DFT results

[rev-vdW-DF2] Rh2AlSc (#225): volume = 14.8 Å³/atom
[GGA-PBEsol] Pt3CuAl2 (P4/mmm): resistivity times mean free path, ρλ (along c) = 26.50 10⁻¹⁶ Ω m²
[LDA+U] YAuO2 (P63/mmc): volume = 15.7 Å³/atom
[HSE06+BSE] HgSr2O2Cl2 (#12), (001) plane strained biaxially by -0.5%: binding energy of the lowest direct exciton = 1.428 eV, energy of the lowest bright exciton = 4.627 eV, refractive index at 589 nm with excitons = 1.978
[rev-vdW-DF2] PtTa2W (#123): formation energy = -0.30 eV/atom
[HISS] LiC2O2 (#12), (010) plane strained biaxially by -1%: calculated smallest direct gap = 4.787 eV, energy relative to the unstrained cell = 0.716 meV/atom, mean in-plane stress, positive in tension = -1.044 GPa
[GGA-PBEsol] hafnium indium carbide (Hf2InC) (#166): resistivity from phonons at 300 K (in the basal plane) = 9.144 μΩ cm, resistivity from phonons at 300 K (along c) = 40.06 μΩ cm, electron-phonon coupling constant λ = 0.182, electrons' mean free path at 300 K = 16.27 nm; vs experimental value: Hf2InC (P63/mmc): resistivity 20 μΩ cm (polycrystal, 295 K), resistivity 19 μΩ cm (300 K)
[EAM (force field)] B20 AlPt: volume = 15.3 Å³/atom